First-principles data

crystal; symmetry; system; theory; remark; result; measured
Si5C4Ge; I-4; +0.5% biaxial strain in the (001) plane; PET-OMAD-S+D3(BJ) (machine-learned potential); without LO-TO splitting; maximum zone-center phonon frequency (no LO-TO splitting) 775 cm⁻¹; -
rhombohedral MgZn3O4; R3m, No. 160; (10-10)-plane biaxial strain: -1.5%; PBEsol+D3(BJ); -; theoretical min. direct gap 0.951 eV; Mg0.25Zn0.75O (alloy, wurtzite, P63mc): band gap 3.8 eV (film, 300 K, optical absorption)
orthorhombic Mg2ZnO3; Immm, No. 71; (010)-plane biaxial strain: -0.8%; PET-OMAD-S (machine-learned potential); -; volume per atom 9.4 A^3/atom; -
cubic MgCuSn; F-43m, No. 216; -; LDA; -; volume per atom 18.7 A^3/atom; volume 20.09 Å³/atom (diffraction)
monoclinic Lu4AlNbO10; Cc, No. 9; (001)-plane biaxial strain: +3%; PBE; -; "hole effective mass (harmonic mean over directions) 3.739 m_0; mean in-plane normal stress in the tension-positive convention 4.440 GPa"; -
monoclinic SnSi6Ge7; C2, No. 5; -; HSE06@PBE; -; theoretical min. direct gap 1.448 eV; -
Ag2Al3; P-3m1; -; r²SCAN; -; lowest optical phonon frequency at Γ (imaginary shown as negative) 66.75 cm⁻¹; -
trigonal GaAl5N4As2; P3m1, No. 156; (0001)-plane biaxial strain: +3%; PET-OMAD-S (machine-learned potential); -; volume per atom 14.5 A^3/atom; -
orthorhombic BaCaHfZrO6; Pmmm, No. 47; -; SevenNet-l3i5 (machine-learned potential); -; volume per atom 14.6 A^3/atom; -
hexagonal chromium disilicide; -; (0001)-plane biaxial strain: -1.5%; SevenNet-0 (machine-learned potential); -; volume per atom 11.7 A^3/atom; unstrained CrSi2 (P6422): volume 12.02 Å³/atom (diffraction)
diamond (carbon); -; (001)-plane biaxial strain: -1.5%; GW (G₀W₀@PBE); -; theoretical min. direct gap 7.276 eV; unstrained C (diamond, Fd-3m): smallest direct gap 7.12 eV (natural diamond, onset of direct absorption, optical absorption)
monoclinic TaNb2VO10; Pm, No. 6; under uniaxial strain of +2% in the [010] direction; PET-MAD-S 1.6 (machine-learned potential); -; volume per atom 13.6 A^3/atom; -
monoclinic Sr2ZrNbO6; C2/m, No. 12; -; PBE; -; "ρ 5.513 g cm⁻³; nearest-neighbor distance averaged over all atoms 2.149 angstrom; lattice parameter along the a axis 9.999 angstrom; cell parameter along the b axis 5.790 angstrom; lattice constant c 5.815 angstrom; β angle of the conventional unit cell 125.4 deg"; -
monoclinic MgSnO2; P21/m, No. 11; under uniaxial strain of +1% in the [010] direction; r2SCAN0; -; theoretical min. direct gap 4.168 eV; -
Pb2ZrSnO6; I4/m; at 8 GPa; PBEsol; -; volume per atom 13.1 A^3/atom; -
Cd2STe; P-4m2; -; r²SCAN; -; hole effective mass (harmonic mean over directions) 0.240 m_0; -